Crystal  Symmetry  Case  lab value  Method  Remark  Result
Tm₅ZrMnCo₉Si₂  R3m  -  -  r²SCAN  4f moments left out; the magnetic order is undecided  maximum magnetic moment on an individual atom 3.08 μB; μ_0M_s 0.00 T; modulus of the electron spin polarization P(EF) 0.00 %; FM stabilisation energy against the most favourable competing order -3 meV per magnetic atom
Cs(O₂)₂Cl  I4/mmm  -  Cs(O2)2Cl (Pnma): bulk modulus = 15 GPa  r²SCAN  -  B0 8 GPa
α-AgCuPO₄  -  -  volume = 11.65 Å³/atom (293 K, diffraction)  r2SCAN+rVV10  -  atomic volume 11.4 Å³ per atom
NiF3  C2/c  -  -  a test of r2SCAN+U's magnetic order (no splitting calculated)  not an altermagnet  HSE06 mean altermagnetic band splitting 0.000 eV
RbLiAg₂Cl₄  I222  -  -  r2SCAN+rVV10  -  B0 22 GPa
Ta2ReSi  P42/n  no spin  -  r²SCAN  -  formation enthalpy -0.48 eV per atom
CaBeMn₃O₈  R3̄m  -  -  HSE  -  calculated Eg 3.10 eV
Ag₃AlP₂  Cmce  -  -  r2SCAN+rVV10  -  atomic volume 18.2 Å³ per atom
Ni₂NbO₅  P2/c  -  -  r2SCAN+U  -  formation enthalpy -1.94 eV per atom
Mn₅Al₂Si₃  Cmmm  -  -  r²SCAN  -  net magnetization 0.00 μ_B/atom
In2SnTe  I-42d  -  -  r²SCAN  -  net magnetization 0.00 μ_B/atom
CaYMnC₂  Pnma  (011) facet  -  r²SCAN  -  surface energy per unit area 1.16 J m-2
CoBTe3  C2/m  -  -  r2SCAN+rVV10  -  net magnetization 0.00 μ_B/atom
L10 Ni2FeGa  I4/mmm  -  Ni2FeGa (orthorhombic martensite): saturation moment per atom = 0.792 μB (5 K)  r²SCAN  -  maximum magnetic moment on an individual atom 3.11 μB; μ_0M_s 1.04 T; modulus of the electron spin polarization P(EF) 71 %; FM stabilisation energy against the most favourable competing order 11 meV per magnetic atom
CuGe₂Sb₂  P3m1  -  -  r2SCAN+rVV10  -  atomic volume 23.1 Å³ per atom
La3ScGe3  Cc  -  -  r²SCAN  -  atomic volume 26.6 Å³ per atom
Hg₂GeSiAs₄  I4̄  -  -  r2SCAN+rVV10  -  formation enthalpy -0.01 eV per atom
Si₃O₆I  R3̄m  -  -  r²SCAN  -  calculated Eg 2.07 eV
NbTe₅  Cmcm  -  -  r2SCAN+rVV10  -  maximum magnetic moment on an individual atom 0.46 μB; μ_0M_s 0.00 T; modulus of the electron spin polarization P(EF) 0.00 %; FM stabilisation energy against the most favourable competing order -8 meV per magnetic atom
BaY₃InSi₂  Pnma  -  -  r²SCAN  the magnetic order is undecided  maximum magnetic moment on an individual atom 0.16 μB; μ_0M_s 0.06 T; modulus of the electron spin polarization P(EF) 18 %; FM stabilisation energy against the most favourable competing order 0.0 meV per magnetic atom
PbTiO₄  Pc  -  -  r2SCAN+rVV10  -  formation enthalpy -2.20 eV per atom
CuSc₃O₅  Pm  -  -  r²SCAN  -  formation enthalpy -3.23 eV per atom
Ga₂TiO₅  Cmcm  (011) facet  -  r²SCAN  -  E_vac − E_VBM 7.09 eV
BaCdInBi₂  P6₃/mmc  -  -  r2SCAN+rVV10  -  atomic volume 35.7 Å³ per atom
LaMg2MnGaP4  P21/m  -  -  r2SCAN+rVV10  -  net magnetization 0.00 μ_B/atom
Fe3CoCuAl5  Pm  -  -  r²SCAN  -  atomic volume 12.3 Å³ per atom
CuMn₂Cr₂VS₈  Imm2  -  -  r²SCAN  -  maximum magnetic moment on an individual atom 3.82 μB; μ_0M_s 0.74 T; modulus of the electron spin polarization P(EF) 100 %; FM stabilisation energy against the most favourable competing order 24 meV per magnetic atom
Hf2TiC3  P-3m1  -  -  r²SCAN  -  atomic volume 11.7 Å³ per atom
vaterite LuBO₃  C2/c  -  LuBO3 (phase not stated): density = 6.9 g/cm³  r²SCAN  -  density 7.39 g/cm³; signed distance to the hull of all other phases (positive above) -45 meV/atom; crystal binding energy relative to isolated atoms 7.09 eV per atom
R-Nb2O5  C2/m  no spin  Nb2O5 (phase not stated): density = 4.46 g/cm³, cohesive energy = 6.85 eV per atom (atomization enthalpy at 298 K, from measured heats, thermochemical cycle)  r²SCAN  -  density 4.50 g/cm³; crystal binding energy relative to isolated atoms 6.75 eV per atom
Sc2Bi  P4/nmm  (001) surface  -  r2SCAN+rVV10  -  E_vac − EF 3.03 eV
V2AsSe2  C2/m  -  -  r2SCAN+rVV10  -  density 5.91 g/cm³; crystal binding energy relative to isolated atoms 4.46 eV per atom; DOS at the Fermi level 0.274 per eV per atom